Ca2AlTaO6 (P4/mmm) | LDA (remark: without LO-TO splitting) | top optical phonon: 846 cm-1
Zr3Si3N8 (R-3m) | PET-OMat-S (machine-learned potential) | bulk modulus: 220 GPa
GeSiO4 (C2), C2 order with 12% unlike pairs | SevenNet-l3i5 (machine-learned potential) (remark: doubtful: the cells may differ in a second way, such as a distortion that only some of them made, so their differences needn't come from the stated change) | volume: 16 Å³/atom
Zr2Nb2Si3Ge (Pm) | PBE | density of states within about 0.2 eV of the Fermi level: 0.490 states/eV per atom
rhombohedral ordered AlP<sub>0.75</sub>As<sub>0.25</sub> (R3m) | GFN1-xTB (tight binding) (remark: without LO-TO splitting) | top optical phonon: 423 cm-1
Ga7AlP8 (P-4m2), -2.4% biaxial strain in the (001) plane | MACE-MPA-0 (machine-learned potential) | energy relative to the unstrained cell: 9.198 meV/atom | mean in-plane stress, positive in tension: -2.995 GPa
ordered Ta<sub>0.75</sub>Nb<sub>0.25</sub>Se<sub>2</sub>, 2D form | PBEsol | work function: 4.8 eV
B1 MgO | CHGNet 0.3.0 (machine-learned potential) | volume: 10 Å³/atom; vs experimental value: volume = 9.33 Å³/atom (298 K, diffraction)
orthorhombic Ru-Rh-Co compound Ru<sub>4</sub>RhCo<sub>3</sub> (Pmm2), -1% biaxial strain in the (001) plane | SevenNet-l3i5 (machine-learned potential) | volume: 13 Å³/atom
tetragonal SiO<sub>2</sub> (I4/mmm) | LDA | computed band gap: 6.2 eV; vs experimental value: SiO2 (phase not stated): band gap = 9.0 eV (300 K)
wurtzite AlN (P63mc) | PBEsol (remark: without LO-TO splitting) | top optical phonon: 716 cm-1; vs experimental value: AlN (F-43m): highest zone-centre phonon = 646 cm⁻¹ (film, infrared spectroscopic ellipsometry)
Ta2W2Se5Te3 (P3m1) | PBE+D3(BJ) | volume: 22 Å³/atom
4H-ZnS, +3.6% biaxial strain in the (0001) plane, other dimensions held | HSE06@PBE | computed band gap: 2.8 eV; vs experimental value: unstrained ZnS (4H, P63mc): band gap = 3.85 eV
WSSe, 2D form | HSE06@PBE (remark: doubtful) | ionization energy: 6.0 eV
rhombohedral VSe<sub>2</sub> (vanadium selenide) (R3m) | LDA | density of states within about 0.2 eV of the Fermi level: 0.940 states/eV per atom | mean Fermi velocity: 2.058 10⁵ m/s | spin polarisation near the Fermi level: -11.48 % | largest spin moment on one atom: 0.304 μB
cubic Ag-Ni-In compound AgNi<sub>2</sub>In (F-43m) | PBEsol | lowest optical phonon at the zone centre (negative if imaginary): 137.1 cm⁻¹
cubic ZrBaO<sub>3</sub>, started as R3m | r²SCAN (remark: doubtful: it includes the strain energy of another functional's geometry) | energy of formation: -3.6 eV/atom; vs experimental value: formation enthalpy = -1780 kJ/mol (298 K, Barin's thermochemical tables)
monoclinic Ga<sub>2</sub>In<sub>4</sub>N<sub>3</sub>As<sub>3</sub> (Cm) | PBE+SOC | density of states within about 0.4 eV of the Fermi level: 0.131 states/eV per atom
orthorhombic MgCaAsI (Pmm2), +1% biaxial strain in the (001) plane | HSE06@PBE | computed smallest direct gap: 2.099 eV
Bi3AsSe6, sheet, +1.2% uniaxial strain along a shortest lattice vector | r²SCAN | hole mass (harmonic mean over directions): 1.249 m_e
GeSi2O6 (C222), +1.6% uniaxial strain along [001] | vdW-DF-cx | volume: 15 Å³/atom
trigonal GeY<sub>3</sub>SbS<sub>7</sub> (P3m1) | rVV10 | hole mass (harmonic mean over directions): 1.171 m_e
SnSSe (P-3m1), on the lattice of ZrSSe | SCAN | computed band gap: 0.7 eV; vs experimental value: SnSSe (alloy, P-3m1): band gap = 1.59 eV (nanostructure, diffuse reflectance)
tetragonal Ta-Cu-Al compound TaCu<sub>2</sub>Al (P4mm) | PBE | density: 9.770 g/cm³ | mean distance to the nearest neighbour: 2.595 Å | lattice constant a: 2.851 Å | lattice constant c: 7.004 Å | mean distance from the Ta site to its 14 nearest neighbours: 2.916 Å